Simulation summary

| Formula | Space group | Case | Functional | Remark | Result | measured |
|---|---|---|---|---|---|---|
| B2 RhAl | Pm-3m, No. 221 | - | optB88-vdW | - | lattice constant a 2.999 Å | a = 2.99 Å (CsCl type) |
| gallium chloride GaCl3 | C2/m, No. 12 | - | r2SCAN0 | - | computed band gap 6.9 eV | - |
| spinel HgCr2Se4 | - | - | vdW-DF3-opt2 | - | volume 22 Å³/atom | - |
| cementite (Fe3C) | Pnma | - | AM05 | - | lattice constant a 4.928 Å; lattice constant b 6.668 Å; lattice constant c 4.357 Å | a = 5.085, b = 6.736, c = 4.514 Å (20 K, diffraction, on the paper's own axes) |
| europium indium arsenide EuIn2As2 | P63/mmc, No. 194 | - | HSEsol | - | lattice constant a 4.195 Å; lattice constant c 17.783 Å | a = 4.207, c = 17.889 Å (single crystal, single-crystal X-ray diffraction) |
| monoclinic As2Te3 | - | - | rVV10 | - | volume 31 Å³/atom | volume 28.45 Å³/atom (diffraction) |
| smithsonite (ZnCO3) | - | - | r2SCANh | - | elastic constant C33 169 GPa; elastic constant C44 46.7 GPa; elastic constant C66 77.0 GPa | - |
| SrIn2As2 | P63/mmc | - | hybrid DFT (HSE06) | - | isotropic shear modulus 32.9 GPa; isotropic Young's modulus 80.8 GPa; isotropic Poisson's ratio 0.228; elastic constant C11 95.7 GPa; elastic constant C12 26.3 GPa; elastic constant C13 27.1 GPa | - |
| brucite Mg(OH)2 | P-3m1, No. 164 | - | PBE+D3 | without LO-TO splitting | highest zone-center phonon frequency 3722 cm-1 | highest zone-centre phonon 3698 cm⁻¹ (brucite, powder, FTIR) |
| orthorhombic LuFeO3 | Pnma | on the r2SCAN+U structure | TASK | - | computed band gap 2.5 eV | optical gap 2.06 eV (orthorhombic perovskite, powder, UV-visible absorbance) |
| antiferroelectric orthorhombic NaNbO3 | Pbcm, No. 57 | - | rVV10 | - | formation energy -2.7 eV/atom | formation enthalpy -1315.9 kJ/mol (298 K) |
| Rh2FeSn intermetallic | I4/mmm, No. 139 | - | DFT (r2SCAN) | - | lattice constant a 4.133 Å; lattice constant c 7.002 Å | a = 4.15, c = 6.91 Å |